| Compound | Symmetry | System | Method | Remark | Result | expt. |
|---|---|---|---|---|---|---|
| cubic Pt3Co | Pm-3m, #221 | under biaxial strain of +2% in the (110) plane | r²SCAN | doubtful: the run may have ended in a false, metastable or unconverged electronic or spin state | density of states within about 0.2 eV of the Fermi level 1.281 states/eV per atom; mean Fermi velocity 3.051 10⁵ m/s; spin polarisation near the Fermi level -49.76 %; largest spin moment on one atom 2.299 μB; energy relative to the unstrained cell 2.772 meV/atom | unstrained Pt3Co (Pm-3m): ordered moment = 1.64 μB (for Co, polarized neutron diffraction) |
| orthorhombic NiCo2FeMn | Fmm2, #42 | - | PBEsol | - | longest distance from Co to its first shell of neighbours 2.408 Å | - |
| Ti2GaN | P63/mmc | +1.6% uniaxial strain along [1-100], other dimensions held | PBEsol | - | density of states within about 0.2 eV of the Fermi level 0.429 states/eV per atom; energy relative to the unstrained cell 3.134 meV/atom; uniaxial stress, positive in tension 4.836 GPa | - |
| orthorhombic ordered Sc3Zr0.5Ti0.5 | Pmm2, #25 | - | PBEsol+DMFT | - | theoretical band gap 0.00 eV | - |
| Rh2Co8Ni | C2/m | - | PBEsol+DMFT | - | largest lasting moment of a d shell in the paramagnet 0.965 μB; largest instantaneous moment of a d shell 1.684 μB; mass enhancement of the quasiparticles 2.453 | - |
| trigonal silver aluminum sulfide | P3m1, #156 | - | HSE06 | - | bulk modulus 82 GPa | - |
| tetragonal Au4CoY5 | P4/mmm, #123 | - | r²SCAN | - | density 9.567 g/cm³; mean distance to the nearest neighbour 3.062 Å; lattice constant a 3.544 Å; lattice constant c 17.84 Å; mean distance from the Au site to its first shell of neighbours 3.219 Å | - |
| tetragonal Mo5Ta2Ti | I4/mmm, #139 | +1.6% axial strain along [110] at fixed cross-section | PBEsol | - | density of states within about 0.2 eV of the Fermi level 0.766 states/eV per atom; energy relative to the unstrained cell 3.690 meV/atom; uniaxial stress, positive in tension 5.251 GPa | - |
| monoclinic SnPb3Te4 | C2/m, #12 | under biaxial strain of -1% in the (001) plane | PBEsol | - | energy relative to the unstrained cell 1.874 meV/atom; mean in-plane stress, positive in tension -0.914 GPa | - |
| tetragonal Ti2FeSi2 | P4/mbm, #127 | - | PBEsol | - | volume 13.5 Å³ per atom | - |
| PbGe3 | P-4m2 | +1% biaxial strain in the (110) plane, other dimensions held | r²SCAN | - | mean distance to the nearest neighbour 2.577 Å; shortest distance from Ge to its first shell of neighbours 2.532 Å; longest distance from Ge to its first shell of neighbours 2.712 Å | - |
| NaCl-type cadmium selenide | - | - | r²SCAN | doubtful: the average over energy may be far from the value at the Fermi level itself, and can even change the other way | density of states within about 0.2 eV of the Fermi level 0.174 states/eV per atom | - |